Computed values

Calculations on a (0001)-oriented surface of Zr₄C₂O₃ in R3̄m, No. 166 with DFT (r2SCAN) yield a γ_surf of 0.35 J m-2.

Calculations on a (001)-oriented surface of intermetallic HfTiAu₂ in P4mm, No. 99 (slab: large) with DFT (r2SCAN) yield an adsorption energy E_ads of F at the r2SCAN level of -1.20 eV.

Calculations on a substitutional nickel impurity at the copper site in AgCuHgGeS₄ in I4̄, No. 82 with r²SCAN, against HSE06's band edges yield a donor transition level below the conduction band minimum of 0.26 eV, a depth of the defect's deepest level from the nearer band edge of 0.26 eV, a classical capture barrier of 0.51 eV and an acceptor PL peak energy of 0.60 eV.

Calculations on a (112̄0)-oriented surface of zinc beryllium telluride (ZnBeTe₂) in R3m, No. 160 with r²SCAN+rVV10 yield an E_vac − E_VBM of 5.42 eV.

In experiments on CdSb2O6 (P-31m), the optical gap is 3.48 eV (at an unstated temperature, from a diffuse-reflectance Tauc plot, on a powder). With hybrid DFT (HSE06), we obtain for CdSb₂O₆ in P4₂/mnm, No. 136 a computed min. direct gap of 2.12 eV and a computed E_g^SOC of 1.93 eV.

Calculations on a (101)-oriented surface of osmium gallium silicide (Os₂Ga₅Si) in Pc, No. 7 with DFT (r2SCAN) yield a γ_surf of 1.22 J m-2.

Calculations on a (111)-oriented surface of intermetallic Pa₂CuAu₃ in Fmmm, No. 69 with PET-MAD yield a MLIP molecular adsorption energy of H₂O (MLIP-relaxed structures) of -1.23 eV.

Calculations on Hg8Cd7PdO16 in P21/c (no spin) with hybrid DFT (HSE06) yield a formation energy from the elements of -0.63 eV per atom.